Simulation summary

[r²SCAN] orthorhombic O1 S1 Si1 (#36): computed band gap E_g = 4.16 eV
[PBE] orthorhombic lanthanum sulfide bromide (LaSBr) (#31): ε(0) = 13.5
[r2SCAN+rVV10] YRh3Si2 (Cccm): highest plasma frequency ω_p in any direction = 4.11 eV, plasma frequency anisotropy ω_p,max/ω_p,mid = 1.8
[r2SCAN+D4, averaged at 300 K] rhombohedral Ag1 Br6 Cu1 Te1 (#146): average hole effective mass = 3.10 m0
[r²SCAN] orthorhombic Ge3 La3 Ru2 (#63): spin polarization of the current (negative for minority spin) = 0.0 %, lowest Drude plasma frequency in any crystal direction = 1.22 eV, highest Drude plasma frequency along any direction = 2.44 eV, ρλ product = 33.3 10⁻¹⁶ Ω m², best-axis ρλ product = 22.2 10⁻¹⁶ Ω m², resistivity times electron mean free path along the axis where the product is largest = 59.5 10⁻¹⁶ Ω m²
[a relaxation time of 10 fs in r2SCAN] Na2CuSb (Cmcm), temperature: 600, doping: 19: n-type PF_max (600 K, τ = 10 fs) = 24.1 μW/(cm K²), maximum p-type power factor at 600 K (τ = 10 fs) = 36.6 μW/(cm K²)
[r2SCAN with independent particles and G0W0's gap, at 589 nm] BaSbS3 (P21/c), gap: G0W0, wavelength: 589, thickness: 500: real part of the refractive index at 589 nm (provided the direct gap exceeds the photon energy) = 2.33, birefringence at 589 nm (if below the direct band gap) = 0.069
[r2SCAN+rVV10] Cs4AgCl3 (P4/mmm): heat of formation = -1.70 eV per atom
[r2SCAN, of the electrons alone, at long wavelengths] orthorhombic Li2 N1 O2 P1 (#36): refractive index = 1.689, double refraction = 0.119
[r2SCAN+rVV10] RaSrMg2S4 (Cm): ρ = 3.99 g/cc, cohesive energy of the solid = 4.43 eV per atom
[PBE] Th3Ga (Cmcm): heat of formation = -0.18 eV per atom
[r²SCAN] ZrPt (Cmcm): average volume per atom = 19.1 A^3/atom; vs lab value: ZrPt (Pm-3m): volume 18.13 Å³/atom (diffraction)
[r2SCAN+rVV10] orthorhombic K2 S3 Zr1 (#36): ρ = 2.58 g/cc, cohesive energy of the solid = 4.56 eV per atom
[HSE06] tetragonal Ba1 K2 Sn1 Te4 (#121): computed band gap E_g = 1.57 eV
[r²SCAN] orthorhombic La1 Zn2 (#74): spin polarization of the current (negative for minority spin) = 0.0 %, lowest Drude plasma frequency in any crystal direction = 3.52 eV, highest Drude plasma frequency along any direction = 3.63 eV, ρλ product = 14.4 10⁻¹⁶ Ω m², best-axis ρλ product = 13.3 10⁻¹⁶ Ω m², resistivity times electron mean free path along the axis where the product is largest = 15.8 10⁻¹⁶ Ω m²
[r²SCAN] hexagonal Be1 Rb1 Sb1 (#194): magnetic moment = 0.00 Bohr magnetons per atom
[r2SCAN+U] orthorhombic Ba1 Co1 Ge2 O6 (#47): average volume per atom = 11.7 A^3/atom
[HSE06] monoclinic Ag1 Au3 O6 (#7): computed E_g (direct) = 1.92 eV, computed energy gap including spin-orbit interaction = 1.57 eV
[r2SCAN+rVV10] YBr4O(ClO2) (Pc): ΔE vs. competing phases = 256 meV per atom
[r²SCAN] Na3BO3 (P21/c): magnetic moment = 0.00 Bohr magnetons per atom
[r2SCAN+rVV10] rhombohedral potassium hexachloroniobate(V) (KNbCl6) (#148): computed band gap E_g = 2.52 eV
[PBEsol] orthorhombic Al2 La1 Rh1 Zn2 (#65): average volume per atom = 17.8 A^3/atom
[r2SCAN, of the electrons alone, at long wavelengths] trigonal Al2 B2 Na2 O7 (#149): refractive index = 1.545, double refraction = 0.076
[r²SCAN] trigonal As2 K2 Sn1 Zn1 (#156): heat of formation = -0.54 eV per atom